r2SCANh predicts that MgCd₅S₆ (space group C222) has a computed direct band gap of 2.521 eV.
SCAN gives Ti₃Pt₂NiSi₃ (space group P3m1) a V/N of 15.7 Å^3/atom.
HSE06 hybrid DFT predicts that AsVO4 (space group I41/a) has a computed direct band gap of 2.380 eV and a median photon energy of the optical transitions of 5.449 eV.
Measurements on unstrained Ti2N (P42/mnm) find a volume of 12.37 Å³/atom (diffraction). HSE06 hybrid DFT predicts that anti-rutile dititanium nitride (+2.4% biaxial strain in the (100) plane) has a V/N of 12.4 Å^3/atom.
revTPSS predicts that AgRu₇ (space group Fm-3m) has a computed energy band gap of 0.00 eV.
Measurements on unstrained CsBr (Pm-3m) find a refractive index of 1.69 (at 540 nm). G0W0+BSE predicts that B2 cesium bromide (-2.4% biaxial strain in the (110) plane, other dimensions held) has a n(589 nm) with excitonic effects of 1.794.
DFT (PBEsol) gives SrPd₂In (space group Pmma) a near-Fermi-level density of states (DOS, window half-width ≈ 0.2 eV) of 0.414 states/eV per atom.
SevenNet-0 (machine-learned potential) gives MnWP₂ (space group P6₃/mmc) a softest optical mode frequency at q = 0 (negative if unstable) of 60.59 cm-1.
HISS gives ZrTeFI (space group R3m) (on the lattice of ZrTeHI) a m_e* of 0.53 m_e.
SevenNet-l3i5 (machine-learned potential) gives NaRhBr6 (space group R-3) a formation energy from the elements of -0.59 eV atom⁻¹.
r2SCAN+rVV10 predicts that PtMoS₄ (space group C2/m) has an average of the 3 shortest interatomic distances from the S site of 2.412 Å.
HSE06 hybrid DFT predicts that Ti₃Si₃CN₅ (space group P3m1) has a near-Fermi-level density of states (DOS, window half-width ≈ 0.4 eV) of 0.212 states/eV per atom.